DFT results

Task: estimate the r2SCAN+rVV10 result for Mg$_{2}$Zn$_{3}$S$_{2}$Se$_{3}$ [R3m].
Answer: orientationally averaged effective hole mass (harmonic average) 0.457 m_0

Q: What does r2SCAN give for Ge5Si [I-4m2]?
A: The lowest zone-centre optic mode frequency (negative when imaginary) is 81.59 cm⁻¹, the mean κ$_{lat}$ (T = 300 K) is 46.89 W m⁻¹ K⁻¹, the lattice contribution to the thermal conductivity normal to the c axis at 300 K is 51.10 W m⁻¹ K⁻¹ and the average lattice thermal conductivity of the isotopically pure crystal at 300 K is 53.42 W m⁻¹ K⁻¹.

Q: What does DD-RSH-CAM+SOC give for RbNa$_{2}$H$_{3}$ [Immm]?
A: The calculated band gap E$_{g}$ is 5.7 eV.

Q: What does r2SCAN give for VTiTaO6 [P42nm]?
A: The a is 4.652 Å, the unit cell dimension c is 9.000 Å, the density ρ is 6.408 g/cm3 and the mean nearest-neighbor separation is 1.968 Å.

Q: What does r2SCAN+D3(BJ)+SOC give for La$_{2}$CuPtAu$_{2}$Ge$_{4}$ [C222]?
A: The calculated band gap E$_{g}$ is 0.0 eV.

Task: estimate the HSE12s result for Sn$_{3}$Si$_{7}$ [I-4m2] (-0.5% biaxial strain in the (001) plane).
Answer: mean atomic volume 24 Å³ per atom

Q: What does HSE06 give for Sc$_{4}$GaN$_{5}$ [C2/m]?
A: The E$_{form}$ is -1.7 eV atom⁻¹.

Q: What does PBEsol give for LaGeAl [P-6m2] (remark: doubtful)?
A: The room-temperature resistivity is 49 uOhm cm.
As measured, LaGeAl (body-centred tetragonal, LaPtSi type, I41md) has a resistivity of 68 μΩ cm (single crystal, 300 K).